First-principles data

BiNiO3 (P-1) was studied in r²SCAN+U, where its largest atomic moment equals 1.66 μB, its magnetisation equals 0.00 T and its lead of parallel spins over the best other order equals -57 meV per magnetic atom. In experiments on BiNiO3 (P-1), the ordered moment is 1.76 μB (for Ni, 5 K, neutron powder diffraction).
Within r2SCAN, Fe8Co7Ni (R3m) is found to have a largest atomic moment of 3.03 μB, a magnetisation of 2.33 T, a size of the spin polarisation at Fermi level of 6 % and a lead of parallel spins over the best other order of 103 meV per magnetic atom.
rhombohedral In₆IrO₁₂ (#148) was studied in r2SCAN, where its largest atomic moment equals 1.14 μB, its magnetisation equals 0.00 T and its lead of parallel spins over the best other order equals -5 meV per magnetic atom.
Within r2SCAN, hexagonal TiTa₄MoAs₆ (#187) is found to have a largest atomic moment of 0.45 μB, a magnetisation of 0.00 T, a size of the spin polarisation at Fermi level of 0.00 % and a lead of parallel spins over the best other order of -6 meV per magnetic atom.
Within r2SCAN, CrWO4 (C2/m) is found to have a largest atomic moment of 2.34 μB, a magnetisation of 0.00 T and a lead of parallel spins over the best other order of -38 meV per magnetic atom.
Cs4CoTiO6 (C2/m) was studied in r²SCAN+U, where its largest atomic moment equals 2.93 μB, its magnetisation equals 0.00 T and its lead of parallel spins over the best other order equals -3 meV per magnetic atom.
Within HSE06, hexagonal Ba₃Ir₂O₉ (#187) (remark: the magnetic order is undecided) is found to have a largest atomic moment of 1.06 μB, a magnetisation of 0.00 T and a lead of parallel spins over the best other order of -35 meV per magnetic atom.
Within r2SCAN, monoclinic BaFeN₂ (#15) is found to have a largest atomic moment of 2.00 μB, a magnetisation of 0.00 T and a lead of parallel spins over the best other order of -78 meV per magnetic atom.